First-principles data

Crystal & Space group & Case & experiment & Theory & Result \\
\hline
ordered HfSe$_{0.5}$S$_{0.5}$Te & - & ultrathin sheet & - & WC & calculated band gap 0.0 eV \\
δ-PbCsI$_{3}$ & Pnma & (0 1 0) facet, 7.1 Å film & PbCsI3 (orthorhombic perovskite, Pnma): ionisation energy = 6.25 eV (film, UPS with fitted band onset) & revPBE & ionization energy 5.7 eV \\